- HfZr2N3 (I4/mmm), (110) surface, 9.1 Å film: DFT-PBE electronic density of states near the Fermi level (within about 0.2 eV) 0.360 states/eV per atom
- ZnMgSSe (Cm): DFT-PBE cell parameter a 6.981 Å, lattice parameter b 4.030 Å, unit-cell edge length c 7.039 Å, density 3.567 g/cc, avg. NN distance r_NN 2.451 Å, avg. distance from Zn to its 4 NNs 2.444 Å
- orthorhombic sodium tantalate (Pnma): DFT-HSE06 calculated VBM–CBM gap 4.09 eV; vs measured: band gap 4.0 eV (perovskite, powder, diffuse reflectance)
- alpha-zirconium (11-20), 4.8 Å thick: r2SCAN+rVV10 (remark: doubtful: it includes the strain energy of another functional's geometry) surface energy per unit area 1.93 J/m²; vs measured: Zr (α (hcp), P63/mmc): mean surface energy 1.9 J/m²
- NaKH2S2 (Pm), neutral native potassium interstitial, 36-atom supercell, referenced to the pure elements: DFT (LDA) (remark: doubtful: it includes the strain energy of another functional's geometry) defect formation energy -0.24 eV
- orthorhombic palladium monogermanide (001), 12.4 Å thick: DFT-PBE (remark: doubtful: it includes the strain energy of another functional's geometry) surface energy per unit area 1.20 J/m²
- TiZrPbSnO6 (Pmm2): DFT-PBE max. Γ phonon freq. (computed cell) 764.4 1/cm, hole effective mass m_h* harmonically averaged over directions 0.545 m0
- cubic perovskite barium stannate: SevenNet-l3i5 (machine-learned potential) max. Γ phonon freq. (computed cell) 687.8 1/cm
- Al2CuMg, (001) film, around 14 Å in thickness: DFT-PBEsol cell parameter a 3.955 Å, lattice parameter b 9.220 Å, avg. NN distance r_NN 2.526 Å, separation of the outermost nuclei along the surface normal 13.38 Å
- InAl2Sb3 (P3m1), (11-20) surface, 6.7 Å film: DFT-r2SCAN surface energy per unit area 0.58 J/m²
- InSc4Y3N8 (Pm), neutral yttrium vacancy (site 3 of 3), 32-atom supercell, referenced to the pure elements: DFT-r2SCAN (remark: doubtful: it includes the strain energy of another functional's geometry) defect formation energy 9.57 eV
- ordered CdSe0.5Te0.5 (11-20) (P3m1), 4.4 Å thick: MACE-MPA-0 (machine-learned potential) surface energy per unit area 0.15 J/m²